Computed values

HfTaC2 (space group P4/mmm) by PBEsol => single-crystal elastic constant C13 118.6 GPa, single-crystal elastic constant C33 670.1 GPa, single-crystal elastic constant C44 189.1 GPa, VRH Poisson's ratio 0.209, polycrystalline longitudinal elastic wave velocity vl 6.534 km/s, aggregate shear-wave velocity VS 3.965 km/s
TaRuCo2 (space group P4/mmm) by PBE => single-crystal elastic constant C13 184.7 GPa, single-crystal elastic constant C33 368.4 GPa, single-crystal elastic constant C44 171.0 GPa, direction-averaged Drude plasma frequency 5.065 eV, in-plane Drude plasma frequency 4.820 eV, intraband plasma frequency ωp (E ∥ c) 5.522 eV
MgAl2HfO6 (space group No. 123) by r²SCAN+rVV10 => single-crystal elastic constant C13 126.8 GPa, single-crystal elastic constant C33 402.3 GPa, single-crystal elastic constant C44 113.2 GPa, VRH Poisson's ratio 0.253, polycrystalline longitudinal elastic wave velocity vl 8.029 km/s, aggregate shear-wave velocity VS 4.617 km/s
SrCeO3 (space group No. 156) by r2SCAN => single-crystal elastic constant C13 71.24 GPa, single-crystal elastic constant C33 126.8 GPa, single-crystal elastic constant C44 58.92 GPa, VRH Poisson's ratio 0.364, polycrystalline longitudinal elastic wave velocity vl 5.105 km/s, aggregate shear-wave velocity VS 2.359 km/s
Ca2PbCl6 (space group No. 164) by PBE => single-crystal elastic constant C13 33.64 GPa, single-crystal elastic constant C33 46.81 GPa, single-crystal elastic constant C44 22.22 GPa
Al3P2As (space group No. 156) by PBE => single-crystal elastic constant C13 37.40 GPa, single-crystal elastic constant C33 155.4 GPa, single-crystal elastic constant C44 40.30 GPa, VRH Poisson's ratio 0.252, Vickers hardness predicted by an empirical model 6.892 GPa, polycrystalline longitudinal elastic wave velocity vl 7.050 km/s
PbTaAsO6 (space group No. 149) by r2SCAN => single-crystal elastic constant C13 67.18 GPa, single-crystal elastic constant C33 120.8 GPa, single-crystal elastic constant C44 44.21 GPa, VRH Poisson's ratio 0.317, polycrystalline longitudinal elastic wave velocity vl 4.937 km/s, aggregate shear-wave velocity VS 2.558 km/s
hexagonal close-packed Ni by PBE => single-crystal elastic constant C13 122.7 GPa, single-crystal elastic constant C33 335.1 GPa, single-crystal elastic constant C44 56.42 GPa, highest spin moment of any atom 0.621 μB, VRH Poisson's ratio 0.324, polycrystalline longitudinal elastic wave velocity vl 5.782 km/s; vs experiment: Ni (Fm-3m): ordered moment = 0.6 μB (for Ni, reduced to saturation at 0 K), longitudinal speed of sound = 5.81 km/s (298 K); Ni (phase not stated): Poisson's ratio = 0.31 (polycrystal, 298 K, wrought, value given for metal and its alloys)
IrRhAl2 (space group No. 123) by PBEsol => single-crystal elastic constant C13 180.8 GPa, single-crystal elastic constant C33 328.5 GPa, single-crystal elastic constant C44 129.6 GPa, VRH Poisson's ratio 0.301, polycrystalline longitudinal elastic wave velocity vl 5.831 km/s, aggregate shear-wave velocity VS 3.112 km/s
LiNbO3-type MgTiO3 by PBE => single-crystal elastic constant C13 83.64 GPa, single-crystal elastic constant C33 249.1 GPa, single-crystal elastic constant C44 63.61 GPa, VRH Poisson's ratio 0.288, polycrystalline longitudinal elastic wave velocity vl 8.239 km/s, aggregate shear-wave velocity VS 4.499 km/s; vs experiment: MgTiO3 (ilmenite structure, R-3): longitudinal speed of sound = 8.38 km/s (polycrystal), transverse speed of sound = 4.49 km/s (polycrystal)
WZ AlAs by r2SCAN => single-crystal elastic constant C13 35.34 GPa, single-crystal elastic constant C33 162.6 GPa, single-crystal elastic constant C44 36.09 GPa, VRH Poisson's ratio 0.259, Vickers hardness predicted by an empirical model 6.648 GPa, polycrystalline longitudinal elastic wave velocity vl 6.046 km/s; vs experiment: AlAs (F-43m): Knoop hardness = 5 GPa, longitudinal speed of sound = 5.7 km/s (approximate, derived from GaAs/AlAs superlattice line frequencies with elastic model, along growth axis, Raman folded acoustic phonons); AlAs (zincblende, F-43m): Poisson's ratio = 0.26
CaMg2Sb2 (space group No. 164) by PBE => single-crystal elastic constant C13 20.90 GPa, single-crystal elastic constant C33 66.73 GPa, single-crystal elastic constant C44 26.74 GPa, VRH Poisson's ratio 0.233, polycrystalline longitudinal elastic wave velocity vl 4.413 km/s, aggregate shear-wave velocity VS 2.603 km/s; vs experiment: longitudinal speed of sound = 4.33 km/s (polycrystal), transverse speed of sound = 2.716 km/s (polycrystal)
TiNiSi2 (space group P4/mmm) by PBEsol => single-crystal elastic constant C13 118.2 GPa, single-crystal elastic constant C33 282.6 GPa, single-crystal elastic constant C44 52.60 GPa, VRH Poisson's ratio 0.363
HgMgS2 (space group P3m1) by PBE+D3(BJ) => single-crystal elastic constant C13 42.25 GPa, single-crystal elastic constant C33 90.16 GPa, single-crystal elastic constant C44 12.90 GPa, VRH Poisson's ratio 0.379, polycrystalline longitudinal elastic wave velocity vl 3.958 km/s, aggregate shear-wave velocity VS 1.748 km/s
Ge3Si11 (space group R3m) by GFN1-xTB (tight binding) => single-crystal elastic constant C13 44.85 GPa, single-crystal elastic constant C33 153.7 GPa, single-crystal elastic constant C44 38.97 GPa, VRH Poisson's ratio 0.271, Vickers hardness predicted by an empirical model 6.622 GPa, polycrystalline longitudinal elastic wave velocity vl 7.077 km/s
TiIn (space group No. 123) by r2SCAN => single-crystal elastic constant C13 76.24 GPa, single-crystal elastic constant C33 155.2 GPa, single-crystal elastic constant C44 86.78 GPa, VRH Poisson's ratio 0.255, polycrystalline longitudinal elastic wave velocity vl 5.155 km/s, aggregate shear-wave velocity VS 2.957 km/s
ZrTiC2 (space group P4/mmm) by PBE => single-crystal elastic constant C13 105.5 GPa, single-crystal elastic constant C33 478.9 GPa, single-crystal elastic constant C44 156.7 GPa, VRH Poisson's ratio 0.209, polycrystalline longitudinal elastic wave velocity vl 8.809 km/s, aggregate shear-wave velocity VS 5.344 km/s
WMoSe2Te2 (space group P-6m2) by r²SCAN+D3(BJ) => single-crystal elastic constant C13 11.60 GPa, single-crystal elastic constant C33 51.21 GPa, single-crystal elastic constant C44 18.58 GPa
ZrTaC2 (space group No. 123) by optB86b-vdW => single-crystal elastic constant C13 108.8 GPa, single-crystal elastic constant C33 639.8 GPa, single-crystal elastic constant C44 180.6 GPa, VRH Poisson's ratio 0.205, polycrystalline longitudinal elastic wave velocity vl 7.328 km/s, aggregate shear-wave velocity VS 4.463 km/s
SrFI (space group No. 194) by PBEsol => single-crystal elastic constant C13 19.67 GPa, single-crystal elastic constant C33 58.55 GPa, single-crystal elastic constant C44 20.99 GPa, VRH Poisson's ratio 0.267, polycrystalline longitudinal elastic wave velocity vl 3.756 km/s, aggregate shear-wave velocity VS 2.119 km/s
Al2SbAs (space group P3m1) by PBE+D3(BJ) => single-crystal elastic constant C13 30.52 GPa, single-crystal elastic constant C33 129.7 GPa, single-crystal elastic constant C44 25.98 GPa, VRH Poisson's ratio 0.275, Vickers hardness predicted by an empirical model 4.907 GPa, polycrystalline longitudinal elastic wave velocity vl 5.100 km/s
GaAlCO (space group No. 186) by PBEsol => single-crystal elastic constant C13 78.19 GPa, single-crystal elastic constant C33 451.3 GPa, single-crystal elastic constant C44 60.83 GPa, VRH Poisson's ratio 0.286, polycrystalline longitudinal elastic wave velocity vl 7.896 km/s, aggregate shear-wave velocity VS 4.323 km/s
ZrHfN2 (space group No. 123) by PBE => single-crystal elastic constant C13 112.9 GPa, single-crystal elastic constant C33 562.0 GPa, single-crystal elastic constant C44 117.4 GPa, direction-averaged Drude plasma frequency 8.896 eV, in-plane Drude plasma frequency 8.911 eV, intraband plasma frequency ωp (E ∥ c) 8.866 eV
wurtzite SiC by LDA => single-crystal elastic constant C13 61.21 GPa, single-crystal elastic constant C33 563.8 GPa, single-crystal elastic constant C44 154.0 GPa, VRH Poisson's ratio 0.178, Vickers hardness predicted by an empirical model 28.63 GPa, polycrystalline longitudinal elastic wave velocity vl 12.18 km/s; vs experiment: SiC (phase not stated): Poisson's ratio = 0.16 (ceramic, hot-pressed), Knoop hardness = 2400 kgf/mm², longitudinal speed of sound = 12200 m/s (ceramic, density 3.1 g/cm3, acoustic microscopy pulse echo)